compound, space group, system, method, remark, result, experiment
Fe12SnPbBi2, P-6m2, -, PET-OMat-S (machine-learned potential), -, mean atomic volume 15.1 Å^3/atom, -
Hf2TiVO8, P2/m, -, r2SCAN, doubtful, DOS near EF (about ±0.4 eV) 0.067 states/eV per atom; spin polarization near the Fermi level 99.74 %, -
ordered Mg0.2Zn0.8S0.2Se0.8, R3m, -, PET-OMat-S+D3(BJ) (machine-learned potential), -, mean atomic volume 22.6 Å^3/atom, -
MgCdZnO3, P3m1, -, PBE, -, effective mass of electrons 0.19 m0, -
Ga3Al3PSb5, P3m1, "V_Ga (q = 0) defect (site 2 of 3), supercell of 36 atoms", LDA, doubtful, total spin moment ms of the cell 0.401 μB; largest local spin magnetic moment μ_spin 0.028 μB, -
LaYGeI2, R3m, -, LDA, -, mean atomic volume 32.9 Å^3/atom, -
Hf2ZrSe6, -, two-dimensional crystal, PBEsol, -, unit-cell edge length a 6.443 Å; average nearest-neighbor distance 2.659 Å; height difference Δz between the highest and lowest atoms 3.148 Å; average nearest-neighbor distance around Se (CN = 3) 2.663 Å, -
Mo3S4Te2, -, "V_S (q = 0) defect (site 1 of 4) in a sheet, supercell of 27 atoms", HSE06, -, calculated largest energy gap near the Fermi level 1.586 eV; calculated ε(lowest unoccupied) − ε(highest occupied) 1.586 eV, -
Mo3ReS8, Pmm2, "Re_Mo (q = 0) defect (site 1 of 3), 24-atom host supercell, chemical potentials taken from the elemental phases", SevenNet-0 (machine-learned potential), doubtful: it includes the strain energy of another functional's geometry, ΔEf 1.18 eV, -
hafnium silicate (HfSiO4), Cmmm, -, PBE, -, E_form -2.89 eV atom⁻¹, "HfSiO4 (hafnon (zircon structure), I41/amd): formation enthalpy = -2050.6 kJ/mol (298 K, drop solution calorimetry)"
Ga2AlPAs2, I-4m2, "As_P (q = 0) defect, supercell of 30 atoms", PBEsol, -, average outward relaxation of the first-neighbor shell around the defect 0.069 Å; maximum host-atom displacement 0.069 Å, -
L11 NiCu, R-3m, "(10-10) slab, slab thickness = 3.6 Å", PBEsol, -, average nearest-neighbor distance 2.383 Å; film thickness measured between the outermost atomic centers 2.498 Å; separation of the closest pair of atoms 2.318 Å, -
wurtzite AlN, P63mc, "(10-10) surface, 10.7 Å film", PBE+D3(BJ), doubtful: it includes the strain energy of another functional's geometry, surface energy 2.66 J m-2, -
NbAl12, Im-3, "(001) slab, slab thickness = 7.6 Å", optB88-vdW, doubtful: it includes the strain energy of another functional's geometry, surface energy 1.02 J m-2, -
yttrium hexaboride (YB6), Pm-3m, "C_i (q = 0) defect, Y-rich environment, 28 atoms per supercell", PBEsol, doubtful: it includes the strain energy of another functional's geometry, ΔEf 3.18 eV, -
diamond cubic tin, -, "(111) slab, H-capped slab of thickness 11.3 Å", r2SCAN+rVV10, -, calculated lowest direct band-gap energy E_dir 0.291 eV, "bulk Sn (α, Fd-3m): band gap = 0.0 eV (300 K)"
RbBSe3, P21/c, -, LDA, -, directionally averaged hole effective mass (harmonic mean) 0.923 m0, -
ordered Ge0.75Si0.25O2, C2/m, -, WC, -, E_form -1.97 eV atom⁻¹, -
tin monophosphide (SnP), P-3m1, -, r2SCAN, -, DOS near EF (about ±0.4 eV) 0.172 states/eV per atom, -
In3Ga2AlP6, C2, "(100) slab, slab thickness = 12.0 Å", HSE06@PBE, -, calculated E_gap 1.89 eV, -
wurtzite MgTe, P63mc, "(11-20) surface, 6.9 Å film", PBE, -, calculated E_gap 2.64 eV, "bulk MgTe (β, wurtzite, P63mc): band gap = 3.49 eV (direct)"
WMo2S6, Cm, -, MACE-MPA-0+D3(BJ) (machine-learned potential), -, E_form -0.98 eV atom⁻¹, -
Ti3MoSi8, Imm2, "V_Ti (q = 0) defect (site 2 of 2), supercell of 36 atoms", r2SCAN, -, DOS near EF (about ±0.4 eV) 0.355 states/eV per atom, -
CuAu-type MgIn, -, -, PET-MAD-S 1.6 (machine-learned potential), -, mean atomic volume 22.4 Å^3/atom, volume = 23.03 Å³/atom (diffraction)
Al5In3Ga4Te2Se10, -, two-dimensional crystal, HSE06, doubtful, IP 6.06 eV, -
ordered Ga0.6Al0.4Sb, R3m, "(11-20) slab, slab thickness = 4.3 Å", PBE, doubtful: it includes the strain energy of another functional's geometry, surface energy 0.38 J m-2, -
karrooite (magnesium dititanate), -, -, PBEsol, -, E_form -3.11 eV atom⁻¹, "formation enthalpy = -2508 kJ/mol (powder, 298 K, quoted from thermochemical tables)"
ordered In0.5Al0.5P0.5Sb0.25As0.25, Pm, -, SCAN, doubtful: it includes the strain energy of another functional's geometry, mixing enthalpy with respect to Pm InAlPAs and Pm InAlPSb -4.504 meV/atom, -
Ba2BiTaO6, R-3, -, PBEsol, -, unit-cell edge length a 6.074 Å; unit cell dimension c 14.60 Å, -
TaNbO5, P21/m, "(010) surface, 5.7 Å film", HSE06@PBE, -, calculated E_gap 4.39 eV, -
YSc2InN4, I-4m2, "Ca_Y defect, substitution level 1/4", r2SCAN, doubtful: it includes the strain energy of another functional's geometry, energy of substitution 2.84 eV, -
HfZr3NbN5, Imm2, -, revTPSS, -, DOS near EF (about ±0.4 eV) 0.363 states/eV per atom, -